B1 barium oxide, at 2 GPa; r2SCAN meta-GGA; average ε∞: 3.901; n∞ (orientational average): 1.975; double refraction (ne − no): 0.000; vs experimental value: BaO (Fm-3m) at ambient pressure: electronic permittivity = 3.83; BaO (rock-salt, Fm-3m) at ambient pressure: refractive index = 1.98 (at 589 nm)
Ru₂Al (space group P3̄m1, #164), in the unit cell of Cu₂Al; DFT (PBEsol); magnetization M: 0.29 Bohr magnetons per atom
CdBe₃S₂Te₂ (space group Pm, #6); GLLB-SC; effective mass of electrons: 0.26 m_0
Ba₃BN₃ (space group P4/mmm, #123); WC; atomic volume: 20.6 Å3/atom
Hg₂SeTe (space group P3m1, #156), ε = +2.25% along [11̄00], all other strain components zero; r2SCAN meta-GGA; frequency of the lowest Γ-point optical mode (negative values denote imaginary frequencies): 17.02 cm^-1
Cs₂Rb₂NaLi₃S₄ (space group Fmm2, #42); r2SCAN meta-GGA; D_calc: 3.233 g/cc; mean nearest-neighbour (NN) spacing: 2.849 angstrom; a: 9.055 angstrom; b lattice parameter: 9.087 angstrom; unit-cell parameter c: 15.20 angstrom; average Li-site bond length (first coordination sphere): 2.891 angstrom
Ga₇P₆Sb (space group R3m, #160); r2SCAN+D4 (remark: doubtful: the gap is so narrow that the bands may be inverted); effective mass of electrons: 0.21 m_0
GaIn₃As₂PSb (space group Cm, #8); r2SCAN meta-GGA (remark: without LO-TO splitting); highest phonon wavenumber at q = 0 (without LO–TO splitting): 299 cm^-1
La₄Ti₄SiGeO₁₈ (space group Cm, #8); HISS (remark: doubtful: the cell and its end members may not have kept one structure); alloy formation enthalpy from the C2/m parent compounds La₂Ti₂SiO₉ and La₂Ti₂GeO₉: -0.803 meV atom⁻¹
NaBrF₂ (space group P6₃/mmc, #194); HSE06 hybrid DFT; computed lowest direct band-gap energy E_dir: 3.178 eV
GaAlPSb (space group P4̄m2, #115); r2SCAN meta-GGA; directional harmonic mean hole mass ⟨1/mh*⟩⁻¹: 0.193 m_0; G_Hill: 42.00 GPa; Young's modulus (Voigt–Reuss–Hill average): 104.7 GPa; stiffness matrix element C11: 132.7 GPa; stiffness matrix element C12: 24.02 GPa
RbIrS₂ (space group R3̄m, #166); MACE-MPA-0 (machine-learned potential); atomic volume: 25.5 Å3/atom
β-cristobalite silica (space group I4̄2d, #122), (110) plane strained biaxially by +3%; r2SCAN+D3(BJ); energy difference ΔE with respect to the unstrained lattice: 7.393 meV atom⁻¹; ⟨σ∥⟩ (tension positive): 2.651 GPa
InBiSe₂ (space group R3m, #160); DFT (PBEsol); bulk modulus B: 36 GPa
H (hydrogen) (space group Pa3̄, #205), at 1 GPa; SCAN+rVV10 (remark: doubtful: the pseudopotential, basis or grid may have caused an error); atomic volume: 7.9 Å3/atom
La₃SnO (space group Pm3̄m, #221); SevenNet-0 (machine-learned potential); frequency of the lowest Γ-point optical mode (negative values denote imaginary frequencies): 37.16 cm^-1
Y₂Sc₂SeS₃ (space group Pm, #6); SCAN (remark: doubtful: it includes the strain energy of another functional's geometry); alloy formation enthalpy from the R3m parent compounds YScSe₂ and YScS₂: 30.74 meV atom⁻¹
GeSbSe₃ (space group R3̄, #148); HSE06+D3(BJ); computed energy gap: 0.39 eV
Ba4SiGeS4Se4 (space group Pm), +1.5% uniaxial strain along [010], other dimensions held; PBEsol+D3; computed energy gap: 2.07 eV
HfIrCu (space group Cmcm, #63); DFT (PBEsol); atomic volume: 15.8 Å3/atom
Ca₂Mg₂Au₄AlGa (space group C222, #21), -4.5% biaxial strain parallel to (010), zero out-of-plane strain; r2SCAN meta-GGA; mean nearest-neighbour (NN) spacing: 2.690 angstrom; shortest Al nearest-neighbour distance: 2.569 angstrom; longest center-to-vertex distance in the Al coordination polyhedron: 2.828 angstrom
Mg2Cd2S3Se (space group R3m); TPSSh; computed lowest direct band-gap energy E_dir: 2.129 eV
Ca4PBiO (space group I4mm); r2SCAN meta-GGA; formation energy from the elements: -1.81 eV/atom
Mg₂PtSn (space group P4/mmm, #123); r2SCAN+SOC (remark: doubtful); Fermi velocity averaged over the Fermi surface: 7.979 10⁵ m/s
K2LaYO4 (space group P2/m); DFT (PBEsol); polycrystalline transverse sound velocity: 3.132 km/s; elastic Debye temperature θD: 403.6 K
Sn₂TiS₂Se₄ (space group P3̄m1, #164), (0001) plane strained biaxially by +1.5%; r2SCAN+D3(BJ); (0001) out-of-plane strain: -1.050 %
CaO₃ (space group Aea2, #41); r2SCAN meta-GGA; atomic volume: 12.1 Å3/atom
Ba₃GeS₂O₃ (space group R3m, #160); DFT (PBEsol); directional harmonic mean hole mass ⟨1/mh*⟩⁻¹: 0.694 m_0; G_Hill: 19.67 GPa; Young's modulus (Voigt–Reuss–Hill average): 51.81 GPa; maximum phonon frequency at Γ (simulation cell): 650.6 cm^-1; Voigt-Reuss-Hill Poisson ratio ν_VRH: 0.317; polycrystalline longitudinal elastic wave velocity vl: 3.955 km/s
Zr₂AuZn (space group P4/mmm, #123); HSE06 hybrid DFT; atomic volume: 19.1 Å3/atom
Co₂HfSi₂ (space group Fmmm, #69); HSE06 hybrid DFT; atomic volume: 13.0 Å3/atom
Mg₂GeSiN₄ (space group I4̄, #82); r2SCAN meta-GGA (remark: without LO-TO splitting); highest phonon wavenumber at q = 0 (without LO–TO splitting): 827 cm^-1
M'-type yttrium tantalate; HSE06 hybrid DFT (remark: without LO-TO splitting); highest phonon wavenumber at q = 0 (without LO–TO splitting): 827 cm^-1; vs experimental value: highest zone-centre phonon = 818 cm⁻¹ (M' (modified monoclinic), powder, Raman-active modes only, Raman spectroscopy)